lead hafnium oxide (PbHfO$_{3}$) (No. 127) | HSE | mean atomic volume 13.9 Å³ per atom; vs observed: PbHfO3 (Pbam): volume 14.10 Å³/atom (100 K, diffraction)